Measurements on unstrained Mn3Sn (P63/mmc) find an ordered moment of 3 μB (for Mn, by neutron diffraction). Within HSE, hexagonal Mn3Sn in P63/mmc, No. 194 (+1.2% [0001]/[1-100] shear strain) is found to have a DOS near E_F (about ±0.2 eV) of 0.408 states/eV per atom, a spin polarization ratio near the Fermi energy of -29.06 % and a largest local spin magnetic moment μ_spin of 3.582 Bohr magnetons.